First-principles data

| Crystal | Space group | Theory | Volume [Å³/atom] | lab value |
|---|---|---|---|---|
| BaAcO2Br | I4mm | r²SCAN+rVV10 | 24.7 | - |
| Br8 Hg1 K3 Tl3 | R-3m, #166 | r²SCAN+rVV10 | 37.0 | - |
| Ni5Ge2 | P63cm | r²SCAN | 11.5 | - |
| Au1 Cu1 Sn2 Sr1 | I-4m2, #119 | r²SCAN | 24.1 | - |
| Hf1 Nb2 Zr1 | Cmm2, #35 | r²SCAN | 20.3 | - |
| C16H14ClNO3S | P1, #1 | r²SCAN+rVV10 | 9.9 | volume 10.61 Å³/atom (273 K, diffraction) |
| Co1 Ga4 La2 Sn2 | I4/mmm, #139 | r²SCAN | 21.5 | - |
| kolbeckite (ScPO4·2H2O) | - | r²SCAN | 10.4 | volume 10.27 Å³/atom (293 K, diffraction) |
| As2 Pd3 Pt1 | Cmc21, #36 | r²SCAN | 15.9 | - |
| Cl6 K1 Li2 U1 | C2/c, #15 | r²SCAN+U | 31.1 | - |
| Co1 Ta1 | R-3m, #166 | r²SCAN | 13.9 | - |
| Hf3 Ni7 | P-1, #2 | r²SCAN | 13.3 | - |
| Sr15Ca4Mg | P4/mmm | r²SCAN | 51.7 | - |
| Cl3 Mo1 S2 | P21/c, #14 | r²SCAN+U+rVV10 | 22.2 | - |
| Bi2 Na3 Te6 Y1 | C2/m, #12 | r²SCAN+rVV10 | 32.0 | - |
| Ca3Ni2Ge2 | Pbcm | r²SCAN | 20.4 | - |
| Zn7Sb2O12 | C2/c | r²SCAN | 11.3 | Zn7Sb2O12 (Cmme): volume 11.40 Å³/atom (293 K, diffraction) |
| Co1 Si1 Y2 | Amm2, #38 | r²SCAN | 21.7 | - |
| Pd1 Pt1 Rh6 | P4/mmm, #123 | r²SCAN | 14.1 | - |
| Sc1 Ti3 Zn4 | P4/mmm, #123 | r²SCAN | 16.2 | - |
| Al2 Rh1 Y6 | P-62m, #189 | r²SCAN | 26.9 | - |
| C45H27EuO6 | P1, #1 | r²SCAN+rVV10 | 10.2 | - |
| inverse Heusler Fe2RuSi | - | r²SCAN | 12.0 | - |
| Cu2 Hf1 Sn2 Y1 | P-3m1, #164 | r²SCAN | 20.1 | - |